r²SCAN0+SOC predicts that BaPtWO6 [P312] has an average volume per atom of 15.1 Å³/atom.

PBEsol+D3(BJ) predicts that ZnSnAs2 [R3m] has an average volume per atom of 24.1 Å³/atom. Measurements on ZnSnAs2 (I-42d) find a volume of 25.04 Å³/atom (diffraction).

DFT-PBEsol gives tetragonal NaZnAsO4 [I-4] an average volume per atom of 15.0 Å³/atom.

SCAN+rVV10 predicts that rhombohedral ordered Mg0.5Zn0.5Se [R-3m] has an average volume per atom of 19.4 Å³/atom.

SevenNet-l3i5 (machine-learned potential) predicts that monoclinic HfZrGe2O8 [Cm] has an average volume per atom of 12.7 Å³/atom.

BLYP predicts that orthorhombic TiTaGe2 [Pmmm] has an average volume per atom of 17.7 Å³/atom.

DFT-PBEsol predicts that rhombohedral TlHCl2 [R-3m] has an average volume per atom of 31.5 Å³/atom.

DFT-r2SCAN predicts that tetragonal CuAgCdSnS4 [I-4] has an average volume per atom of 22.8 Å³/atom.

SevenNet-0 (machine-learned potential) predicts that cubic CoSbTe [P213] has an average volume per atom of 20.6 Å³/atom.

DFT-HSE06 gives monoclinic PbSiGe2 [C2/m] (+3% uniaxial strain along [010]) an average volume per atom of 26.4 Å³/atom.

PET-OMAD-S (machine-learned potential) predicts that tetragonal GaAl2BN4 [I-42m] (-3% biaxial strain in the (001) plane) has an average volume per atom of 9.1 Å³/atom.

WC predicts that monoclinic TlAsF4 [C2] has an average volume per atom of 18.4 Å³/atom.

MACE-MPA-0 (machine-learned potential) predicts that orthorhombic CrIr5 [Cmmm] has an average volume per atom of 14.2 Å³/atom.

DFT-PBEsol gives Nb2Cr [I4/mcm] an average volume per atom of 16.0 Å³/atom.

DFT-HSE06 gives orthorhombic Cu2HgSnS2Se2 [Fmm2] an average volume per atom of 23.2 Å³/atom.

DFT-HSE06 predicts that tetragonal Ca3AuSn2 [P4/mmm] has an average volume per atom of 26.8 Å³/atom.

DFT-r2SCAN predicts that CaAuHg3 [I4mm] has an average volume per atom of 24.8 Å³/atom.

DFT (LDA) predicts that trigonal AuAgCl6 [P312] has an average volume per atom of 21.4 Å³/atom.

r²SCAN+D4 predicts that Mg4ZnSe5 [R3m] has an average volume per atom of 25.3 Å³/atom.

HSE06+D3(BJ) predicts that HfW3S6Te2 [P3m1] has an average volume per atom of 19.1 Å³/atom.

PET-OMat-S (machine-learned potential) predicts that orthorhombic MgCd4SSe4 [Imm2] has an average volume per atom of 28.5 Å³/atom.

DFT-r2SCAN gives monoclinic Cu2Au2Ag [C2/c] (+0.75% biaxial strain in the (001) plane) an average volume per atom of 15.3 Å³/atom.

PET-OMAD-S (machine-learned potential) gives tetragonal MgTl2SiSe4 [I-42m] an average volume per atom of 25.6 Å³/atom.

DFT-PBEsol gives Ba4PTe2I [I4/mmm] an average volume per atom of 40.3 Å³/atom.

PET-OMat-S (machine-learned potential) predicts that tetragonal LaRu2Si2B [P4/mmm] has an average volume per atom of 15.7 Å³/atom.

DFT-PBEsol predicts that Hf2Zr4BC3 [C2] (remark: doubtful: it relaxed to a cell whose proportions differ from the given one's by over 8%) has an average volume per atom of 15.4 Å³/atom.

DFT-r2SCAN predicts that orthorhombic BaSrCu3O5 [Amm2] has an average volume per atom of 14.1 Å³/atom.

DFT-r2SCAN gives Ca2RhCuGa [Imm2] (at 0.5 GPa) an average volume per atom of 20.4 Å³/atom.

DFT-PBEsol gives monoclinic Mg2NbO3 [C2/m] (remark: doubtful: it relaxed to a cell whose proportions differ from the given one's by over 8%) an average volume per atom of 9.9 Å³/atom.

TPSS gives Mg2Zn2SSe3 [Pmm2] an average volume per atom of 24.1 Å³/atom.

SevenNet-l3i5 (machine-learned potential) predicts that orthorhombic Hf2TaAlC4 [Pmmm] has an average volume per atom of 11.6 Å³/atom.

DFT-r2SCAN gives monoclinic Cu2HfTe3 [P21/m] an average volume per atom of 25.5 Å³/atom. As measured, Cu2HfTe3 (C2/m) has a volume of 24.42 Å³/atom (diffraction).